Simulation summary

ordered InP0.5As0.5 (P-4m2), -1% (110) biaxial strain by GFN1-xTB (tight binding) => volume 27.1 Å³ per atom
GeSb2Se4 (I-4m2), external pressure of 0.5 GPa by PET-MAD-S 1.6 (machine-learned potential) => volume 26.0 Å³ per atom
NbMo (Cmmm) by DFT (PBEsol) => volume 16.3 Å³ per atom
ordered Zr0.5Ti0.5O2 (P2/c) by PET-OMat-S (machine-learned potential) => volume 13.2 Å³ per atom
CoFe (Cmm2), +3% (010) biaxial strain by MACE-MPA-0 (machine-learned potential) => volume 12.0 Å³ per atom [expt.: unstrained CoFe (Pm-3m): volume = 11.66 Å³/atom (diffraction)]
SrAl2HfO6 (R32), at 4 GPa by r2SCAN meta-GGA => volume 10.0 Å³ per atom
InGaPSb (Pmm2) by DFT (PBE) => volume 28.1 Å³ per atom
KLaNb2O6 (P4/mmm) by DFT (PBEsol) => volume 13.2 Å³ per atom
Ta5NbN3 (Cm), -1% (001) biaxial strain by MACE-MPA-0 (machine-learned potential) => volume 13.5 Å³ per atom
α-MgH2, external pressure of 16 GPa by DFT (PBE) => volume 8.2 Å³ per atom [expt.: MgH2 (P42/mnm) at ambient pressure: volume = 10.27 Å³/atom (diffraction)]
Co3Ni2Si10 (C2/m) by GFN1-xTB (tight binding) => volume 14.1 Å³ per atom
WN (P63/mmc) by SevenNet-0 (machine-learned potential) => volume 10.4 Å³ per atom [expt.: WN (P-6m2): volume = 10.23 Å³/atom (diffraction)]